DFT results

Task: estimate the PET-OMAD-S (machine-learned potential) result for Cl substituting for S in CdZn3S2Te2 (P-4m2) (1 in 8).
Answer: energy of substitution 0.4 eV

Task: estimate the MACE-MPA-0 (machine-learned potential) result for Bi3SbAs4Se4 (Cm) (remark: doubtful: it includes the strain energy of another functional's geometry).
Answer: energy relative to the composition-weighted average of BiAsSe and SbAsSe in their C2/m forms 0.213 meV/atom

Task: estimate the HSEsol result for Cd₂MgTe₃ (P3m1).
Answer: calculated largest E_g near the Fermi energy 1.743 eV and calculated HOMO-LUMO gap 1.743 eV

Q: What does r2SCAN give for Sn replacing Si in β-MoSi₂ (P6₂22) (16.7% Sn doping)?
A: The lattice constant a is 4.723 Å, the lattice constant c is 6.707 Å, the average of the 10 shortest interatomic distances from the doping site is 2.722 Å and the change in cell volume per atom is 8.096 %.

Q: What does HSE06 give for a neutral P vacancy (site 2 of 6) in In₈P₆AsSb (Pm) (32-atom cell, μ_i = μ_i(pure element)) (remark: doubtful: it includes the strain energy of another functional's geometry)?
A: The energy of formation is 2.4 eV.

Task: estimate the r2SCAN result for the SnGeSSe(100) surface (Pmmn) (d_slab = 6.0 Å) (remark: doubtful).
Answer: electron work function 4.2 eV

Task: estimate the HSE06+D3 result for an ultrathin sheet of PtSnS₂Se₂ (Cm) (1L).
Answer: calculated smallest direct gap 2.171 eV

Task: estimate the r2SCAN result for the AlLuSi(100) surface (Cmcm) (d_slab = 7.9 Å).
Answer: surface energy 1.4 J/m^2

Task: estimate the PBEsol result for a neutral Se-on-Pb antisite in PbSe (P3̄m1) (36-atom supercell, Pb-rich conditions) (remark: doubtful: the cell's symmetry or starting geometry may have kept it from a lower structure).
Answer: energy of formation 3.2 eV

Q: What does r2SCAN give for ZrLaGe (I4/mmm)?
A: The N(E) within ~0.4 eV of E_F is 1.186 states/eV per atom.

Task: estimate the HSE06+D3(BJ) result for O replacing S (site 3 of 5) in Sn₄S₅SeTe₂ (Pm) (1 out of 10).
Answer: N(E) within ~0.4 eV of E_F 0.133 states/eV per atom

Q: What does SevenNet-0 (machine-learned potential) give for Zn₂Ta₃N (P4₁32)?
A: The polycrystalline longitudinal elastic wave velocity v_l is 4.825 km/s, the polycrystalline transverse sound velocity is 2.304 km/s and the θ_D from the mean sound velocity is 318.8 K.

Q: What does PBEsol give for IrGe4 (Ccce) (remark: without LO-TO splitting)?
A: The highest-frequency Γ mode without LO–TO splitting is 226 cm⁻¹.

Task: estimate the PBEsol result for the VAgK₂Cl₆(101̄0) surface (P3̄m1) (d_slab = 17.8 Å).
Answer: electron work function 4.5 eV

Q: What does HSE06 give for the GaInBP₃(010) surface (Cm) (d_slab = 5.5 Å)?
A: The electron affinity (EA) is 4.7 eV.

Q: What does r2SCAN+D3(BJ)-ATM give for Te replacing Se in Sc₄As₃Se (Cmmm) (1 out of 4)?
A: The energy of substitution is 1.3 eV.

Task: estimate the MACE-MPA-0 (machine-learned potential) result for a neutral Mo-on-Se antisite in MoVS2Se2 (P-6m2) (24-atom cell, from the pure elements) (remark: doubtful: it includes the strain energy of another functional's geometry).
Answer: energy of formation 3.6 eV

When undoped CuScO2 (3-layer polytype, R-3m) is measured, the optical gap is 3.88 eV (powder, UV-vis absorption spectra).
Q: What does PBEsol give for Ti replacing Sc in rhombohedral CuScO₂ (1 out of 13)?
A: The calculated largest E_g near the Fermi energy is 1.878 eV and the calculated HOMO-LUMO gap is 0.119 eV.

Task: estimate the PET-OMat-S (machine-learned potential) result for TaZn8 (I4/mmm).
Answer: shear modulus (VRH average) 21.69 GPa, Hill-averaged Young's modulus 60.16 GPa, c11 134.6 GPa, c12 64.24 GPa, c13 66.84 GPa and c33 131.1 GPa

Q: What does SG4 give for the Mo₃W₄Nb₂(0001) surface (P3̄m1) (d_slab = 8.2 Å)?
A: The electron work function is 4.0 eV.

Q: What does PBEsol give for C replacing N (next to 6 Nb) in Nb₃Ta₂HfN₆ (P6̄m2) (1 out of 24)?
A: The N(E) within ~0.4 eV of E_F is 0.257 states/eV per atom.

Task: estimate the PET-OMAD-S (machine-learned potential) result for the (110) surface of BaZnO2 (Pna21) (9.6 Å film).
Answer: surface energy 0.7 J/m^2

Task: estimate the r2SCAN result for CaMgAgGa (F-43m).
Answer: calculated E_g 0.0 eV

Q: What does SOGGA give for P replacing Te (site 1 of 2) in In₂BaTe₄ (Cccm) (1 out of 16)?
A: The calculated HOMO-LUMO gap is 0.080 eV.

Q: What does HSE06 give for the (010) surface of Ag2TlAsS4 (I222) (10.1 Å film)?
A: The electron affinity (EA) is 3.8 eV.

Q: What does HSE06 give for the CuNaC₂(110) surface (P4/mmm) (d_slab = 7.9 Å)?
A: The electron affinity (EA) is 3.4 eV.

Task: estimate the HLE16 result for Bi replacing Po in ThOPo (P4/nmm) (1 out of 8).
Answer: calculated HOMO-LUMO gap 0.000 eV

Task: estimate the HSE06 result for Cd substituting for Mg in MgGa2Te4 (I-4) (1 in 5).
Answer: calculated largest E_g near the Fermi energy 2.202 eV and calculated HOMO-LUMO gap 2.202 eV

Q: What does r2SCAN+D4 give for a neutral Cl interstitial in MgH6Cu3O6Cl2 (P-3m1) (36-atom cell, from the pure elements) (remark: doubtful: it includes the strain energy of another functional's geometry)?
A: The energy of formation is 0.6 eV.

Task: estimate the PBEsol result for TiWSiGe₃ (C2).
Answer: bulk modulus B 161 GPa

Q: What does r2SCAN give for Ta2RuNiSn2 (I-42d)?
A: The bulk modulus B is 172 GPa.

Task: estimate the HSE06 result for the Al₃AuRh₂Zr₃(101̄0) surface (P6̄2m) (d_slab = 6.3 Å) (remark: doubtful: it includes the strain energy of another functional's geometry).
Answer: surface energy 2.2 J/m^2